Ge4Zn2O4Br3Cl (P1), at 8 GPa; HSE; calculated smallest valence-to-conduction band gap at the same k-point: 2.966 eV
CsVAs2O7 (C2), +3% biaxial strain in the (010) plane; r²SCAN; net magnetic moment μ: 0.18 μ_B/atom
orthorhombic Sc2Se2Te (#71), +1% equibiaxial strain in (001); SCAN+rVV10; orientationally averaged effective hole mass (harmonic average): 0.259 m0; strain energy: 1.607 meV/atom; average in-plane stress (σxx + σyy)/2 (tensile > 0): 1.185 GPa
orthorhombic AuPd3 (#65); RPA@PBEsol (remark: doubtful: it includes the strain energy of another functional's geometry); heat of formation: -0.05 eV atom⁻¹
C32H34N2O2S2 (P-1), at 4.5 GPa; rVV10 (remark: doubtful: the cell isn't fully relaxed); V/N: 7.5 Å3/atom; vs observed: C32H34N2O2S2 (P-1) at ambient pressure: volume = 9.44 Å³/atom (173 K, diffraction)
weberite-type Gd3NbO7 (#20); GGA-PBEsol; largest single-site spin moment (m_max): 6.778 Bohr magnetons
trigonal barium nickel niobate (#164), -2.25% strain along the [11-20] axis, no transverse cell relaxation; CHGNet 0.3.0 (machine-learned potential); strain energy: 4.833 meV/atom; longitudinal stress in uniaxial tension (+) or compression (−): -4.919 GPa
tetragonal germanium diselenide (#122), +2.4% equibiaxial strain in (001); r²SCAN; orientationally averaged effective hole mass (harmonic average): 0.534 m0; strain energy: 1.498 meV/atom; average in-plane stress (σxx + σyy)/2 (tensile > 0): 0.361 GPa